DFT results

formula	space group	case	functional	remark	result	expt.
LuTiO3Cl	C2/m	(010)-plane biaxial strain: +0.8%	DFT-PBE	-	strain energy 0.742 meV atom⁻¹; average in-plane normal stress (+ tensile, − compressive) 1.216 GPa	-
lanthanum phosphate	Cmcm	-	SevenNet-l3i5 (machine-learned potential)	without LO-TO splitting	highest phonon wavenumber at q = 0 (without LO–TO splitting) 1059 1/cm	LaPO4 (P21/c): highest zone-centre phonon 1092 cm⁻¹ (powder, 295 K, infrared absorption)
CuNi5F12	Cmmm	-	PBE+U	-	a-axis length 6.622 Å; b-axis lattice constant 6.666 Å; unit cell dimension c 9.395 Å	-
PbSiC2	P3m1	-	PW91	-	cell volume per atom 14.7 Å³ per atom	-
CsRbH2	P4/mmm	-	DFT-PBEsol	-	low-frequency dielectric constant 12.9	-
RuCoAl2	I4/mmm	-1% [100] uniaxial strain	DFT-PBEsol	-	unit cell dimension c 11.72 Å; mass density 7.263 g/cm³; avg. NN distance rNN 2.503 Å; distance from cobalt to the closest atom in its first coordination shell 2.502 Å; maximum first-shell bond length around cobalt 2.529 Å; mean transverse normal strain 0.258 %	-
PbGe7	Pmm2	-	DFT-PBEsol	-	mass density 5.978 g/cm³; avg. NN distance rNN 2.494 Å; a-axis length 4.096 Å; b-axis lattice constant 8.271 Å; unit cell dimension c 5.868 Å; Pb-site bond length averaged over the 4 nearest neighbours 2.683 Å	-
MnRh	Pm-3m	-	PET-OMat-S (machine-learned potential)	-	polycrystalline shear modulus in the Voigt-Reuss-Hill approximation 85.22 GPa; Young's modulus (Voigt–Reuss–Hill average) 213.8 GPa; elastic constant C11 247.6 GPa; elastic constant C12 93.77 GPa; elastic constant C44 91.26 GPa; Poisson's ratio (Hill) 0.254	-
cubic zinc telluride	-	-	PBE0	-	computed VBM–CBM gap 3.09 eV	band gap 2.25 eV (sphalerite, at Γ)
HfCo6Ge6	P6/mmm	-	SevenNet-0 (machine-learned potential)	-	cell volume per atom 13.3 Å³ per atom	-
Cd5S4Se	R3m	(10-10)-plane biaxial strain: +0.8%	Stillinger-Weber (force field)	-	strain energy 1.279 meV atom⁻¹; average in-plane normal stress (+ tensile, − compressive) 0.995 GPa	-
ZnSc2SiO6	I4/m	-	PW91	doubtful: it includes the strain energy of another functional's geometry	ΔHf -2.56 eV atom⁻¹	-
K2AuCl3	P-3m1	-	DFT-PBEsol	-	mass density 4.046 g/cm³; avg. NN distance rNN 2.924 Å; a-axis length 4.285 Å; unit cell dimension c 9.848 Å; K-site bond length averaged over the 6 nearest neighbours 3.083 Å	-
antifluorite lithium telluride	-	-4.5% [001] uniaxial strain	DFT-PBEsol	-	strain energy 5.636 meV atom⁻¹; tension-positive uniaxial stress -1.765 GPa	-
TiReS4	P-6m2	under 6 GPa	rev-vdW-DF2	-	cell volume per atom 16.6 Å³ per atom	-
HfZrTiN3	Imm2	-	DFT-PBEsol	-	cell volume per atom 10.9 Å³ per atom	-
Ta2NbCN2	Pm	fixed Ta2VCN2 cell	DFT-r2SCAN	-	avg. NN distance rNN 2.051 Å; Nb-site bond length averaged over the 6 nearest neighbours 2.137 Å	-
GdHgAl	P63/mmc	-	MACE-MPA-0 (machine-learned potential)	-	cell volume per atom 23.1 Å³ per atom	-
GeSb2Te4	-	sheet, +1% biaxial strain in its plane	DFT-PBE	-	strain energy 1.219 meV atom⁻¹; average in-plane stress (tensile positive) 1.044 N/m	-
MnFeBr4	-	freestanding sheet, εyy = +4%, other strain components zero, y in-plane and ⊥ shortest lattice vector	DFT-PBEsol	-	vacuum work function 5.25 eV	-
Al2SeS	P-6m2	on the lattice of Ga2SeS	GW (G0W0 from PBEsol)	-	computed VBM–CBM gap 1.93 eV	-
paraelectric LiNbO3	R-3c	-1% biaxial strain in the (11-20) plane	PET-OMAD-S (machine-learned potential)	-	cell volume per atom 10.4 Å³ per atom	unstrained LiNbO3 (R-3c): volume 10.29 Å³/atom (diffraction)
SbBNAs	R3m	-	LAK	doubtful	density of states within about 0.2 eV of the Fermi energy 0.208 states/eV per atom; avg. Fermi velocity vF 11.79 10⁵ m/s	-
TiW2NbC4	Pmm2	under 10 GPa	DFT-PBE	-	density of states within about 0.2 eV of the Fermi energy 0.604 states/eV per atom	-
sodium chromite	C2/m	(001)-plane biaxial strain: -3%	DFT-PBEsol	doubtful	CBM effective mass 1.67 m_e	-
Ba2SrTi3O9	Pmm2	+1% [010] uniaxial strain	MACE-MPA-0 (machine-learned potential)	without LO-TO splitting	highest phonon wavenumber at q = 0 (without LO–TO splitting) 726 1/cm	-
MoWB2	I41md	-	MACE-MPA-0 (machine-learned potential)	-	polycrystalline shear modulus in the Voigt-Reuss-Hill approximation 214.9 GPa; Young's modulus (Voigt–Reuss–Hill average) 546.4 GPa; elastic constant C11 661.1 GPa; elastic constant C12 282.0 GPa; elastic constant C13 286.4 GPa; elastic constant C33 557.8 GPa	-
SrGa2As2	P21/c	-	DFT-PBE	-	CBM effective mass 0.32 m_e	-
GaAl3Sb4	Cm	-	AM05	-	cell volume per atom 29.6 Å³ per atom	-
Ir2Pt2GeSi	P3m1	-	DFT-PBE	-	computed VBM–CBM gap 0.00 eV	-
Al3GaS6	R3	ε = +2.25% along [0001], all other strain components zero	DFT-PBE	-	low-frequency dielectric constant 20.2	-
Sn2HfZrO6	R3m	-	AM05	-	CBM effective mass 0.41 m_e	-